We ran PBEsol on Ru3CoNi4 [P2/m] (+3.38% shear strain between [001] and [010]) and found that its density of states within about 0.2 eV of the Fermi level is 1.463 states/eV per atom, its spin polarisation near the Fermi level is -22.84 %, its largest spin moment on one atom is 1.699 μB, its energy relative to the unstrained cell is 4.549 meV/atom and its shear stress is 3.691 GPa.
When unstrained FeNi (alloy, Fm-3m) is measured, the ordered moment is 2.6 μB (for Fe, neutron diffuse scattering). When tetrataenite (FeNi) (+2% (001) biaxial strain, out-of-plane dimension fixed) is calculated with PW91, the density of states within about 0.2 eV of the Fermi level is 0.636 states/eV per atom, the mean Fermi velocity is 4.630 10⁵ m/s, the spin polarisation near the Fermi level is -44.92 % and the largest spin moment on one atom is 2.660 μB.
When TiBiFe2O6 [R3] is calculated with SCAN, the density of states within about 0.2 eV of the Fermi level is 0.704 states/eV per atom and the largest spin moment on one atom is 3.838 μB.
Measurements on Co (cubic close-packed (fcc), nanocrystalline, Fm-3m) find an ordered moment of 1.8 μB (film, 21.6 nm, for Co, 300 K, SQUID magnetometry). When Co [Fm-3m] (-1.5% uniaxial strain along [110]) is calculated with PW91, the density of states within about 0.2 eV of the Fermi level is 1.124 states/eV per atom, the mean Fermi velocity is 3.785 10⁵ m/s, the spin polarisation near the Fermi level is -73.45 % and the largest spin moment on one atom is 1.667 μB.
When B2NSb [Cmm2] is calculated with LDA, the density of states within about 0.2 eV of the Fermi level is 0.243 states/eV per atom and the mean Fermi velocity is 5.934 10⁵ m/s.
When V2O5 (vanadia) [Cmmm] (constrained to the Ta2O5 lattice) is calculated with revTPSS, the density of states within about 0.2 eV of the Fermi level is 0.337 states/eV per atom.
We ran PBEsol on Ag7Mg [P-6m2] and found that its density of states within about 0.2 eV of the Fermi level is 0.315 states/eV per atom.
We ran r2SCAN+rVV10 on NbW2S6 [P-3m1] (at 3 GPa) and found that its density of states within about 0.2 eV of the Fermi level is 0.417 states/eV per atom.
When PbB2CGe [Ima2] is calculated with PBEsol, the density of states within about 0.2 eV of the Fermi level is 0.191 states/eV per atom.
We ran r2SCAN on B2 nickel monoaluminide (+1% strain applied along the [111] axis) and found that its density of states within about 0.2 eV of the Fermi level is 0.394 states/eV per atom and its mean Fermi velocity is 7.473 10⁵ m/s.
We ran PBEsol on SrPd2BiP [I4mm] and found that its density of states within about 0.2 eV of the Fermi level is 0.427 states/eV per atom.
We ran r2SCAN on CaPt5 [P6/mmm] ((11-20) in-plane biaxial strain of -2%) and found that its density of states within about 0.2 eV of the Fermi level is 0.503 states/eV per atom.
When TiCo [Pm-3m] (at 4 GPa) is calculated with PBEsol (remark: doubtful), the density of states within about 0.2 eV of the Fermi level is 1.130 states/eV per atom, the spin polarisation near the Fermi level is 7.40 %, the largest spin moment on one atom is 0.650 μB, the Drude plasma energy (mean over directions) is 5.592 eV and the resistivity times mean free path, ρλ (mean over directions) is 6.232 10⁻¹⁶ Ω m².
We ran PBE on Ni2NBr [P3m1] and found that its density of states within about 0.2 eV of the Fermi level is 0.972 states/eV per atom.
We ran LDA on Sr2CuCl4I2 [I4/mmm] (at 1.5 GPa) and found that its density of states within about 0.2 eV of the Fermi level is 0.350 states/eV per atom.
When Nb3In [Pm-3n] is calculated with LAK, the density of states within about 0.2 eV of the Fermi level is 1.383 states/eV per atom.
We ran PBE on AuNiPdSn [P3m1] and found that its density of states within about 0.2 eV of the Fermi level is 0.486 states/eV per atom.
We ran PBE on RuCo5 [Amm2] (+3% biaxial strain in the (100) plane) and found that its density of states within about 0.2 eV of the Fermi level is 1.104 states/eV per atom, its spin polarisation near the Fermi level is -16.67 % and its largest spin moment on one atom is 1.698 μB.
We ran PBE on SrCaAl2O6 [P4/mmm] (-1.5% uniaxial strain along [001]) and found that its density of states within about 0.2 eV of the Fermi level is 0.642 states/eV per atom, its energy relative to the unstrained cell is 1.887 meV/atom and its uniaxial stress, positive in tension is -3.638 GPa.
In the lab, Ta (Im-3m) shows a shear modulus of 69 GPa (annealed), a Young's modulus of 185.7 GPa (bcc, polycrystal, 298 K), a C11 of 260.2 GPa (bcc, 298 K) and a C12 of 154.46 GPa (cubic, single crystal, 298 K). We ran WC on α-elemental tantalum and found that its density of states within about 0.2 eV of the Fermi level is 1.315 states/eV per atom, its mean Fermi velocity is 6.122 10⁵ m/s, its shear modulus (Hill average) is 70.33 GPa, its Young's modulus (Hill average) is 189.7 GPa, its elastic constant C11 is 288.2 GPa and its elastic constant C12 is 169.3 GPa.
When TiSTe [P-3m1] is calculated with PBE+D3(BJ), the density of states within about 0.2 eV of the Fermi level is 0.574 states/eV per atom.
When AuScSe2 [I41/amd] is calculated with WC, the density of states within about 0.2 eV of the Fermi level is 0.257 states/eV per atom.
We ran PBE on Pb2HfRuO6 [P4/mmm] (at 9 GPa) and found that its density of states within about 0.2 eV of the Fermi level is 0.323 states/eV per atom and its largest spin moment on one atom is 0.800 μB.
We ran RPBE on In2AgZn [Fm-3m] and found that its density of states within about 0.2 eV of the Fermi level is 0.405 states/eV per atom and its mean Fermi velocity is 13.85 10⁵ m/s.
We ran PBE on LaTiFe4Si4 [C2/m] and found that its density of states within about 0.2 eV of the Fermi level is 0.934 states/eV per atom and its spin polarisation near the Fermi level is -15.14 %.
We ran r2SCAN+rVV10 on MnAl (manganese aluminum) [Pm-3m] (remark: doubtful) and found that its density of states within about 0.2 eV of the Fermi level is 0.516 states/eV per atom, its mean Fermi velocity is 5.412 10⁵ m/s and its spin polarisation near the Fermi level is -38.63 %.
When C15 ZrMo2 (uniaxial strain ∥ [110]: +1.6%, transverse dimensions constant) is calculated with r2SCAN, the density of states within about 0.2 eV of the Fermi level is 0.520 states/eV per atom, the energy relative to the unstrained cell is 3.884 meV/atom and the uniaxial stress, positive in tension is 4.366 GPa.
We ran PBE on Mn2AlP3 [P-6m2] (at 9 GPa) and found that its density of states within about 0.2 eV of the Fermi level is 0.746 states/eV per atom.
When Mg2BiBr [R-3m] is calculated with PBE, the density of states within about 0.2 eV of the Fermi level is 0.142 states/eV per atom.
We ran rev-vdW-DF2 on CoSnH3 [Cmcm] (at 4 GPa) and found that its density of states within about 0.2 eV of the Fermi level is 0.384 states/eV per atom.
When HfTa3Si4 [Pmm2] is calculated with PBEsol, the density of states within about 0.2 eV of the Fermi level is 0.455 states/eV per atom.
When TaWSe4 [P-6m2] is calculated with PBE+D3(BJ), the density of states within about 0.2 eV of the Fermi level is 0.431 states/eV per atom, the Drude plasma energy (mean over directions) is 2.020 eV, the Drude plasma energy (in the basal plane) is 2.402 eV, the Drude plasma energy (along c) is 0.838 eV, the resistivity times mean free path, ρλ (mean over directions) is 32.09 10⁻¹⁶ Ω m² and the resistivity times mean free path, ρλ (in the basal plane) is 22.43 10⁻¹⁶ Ω m².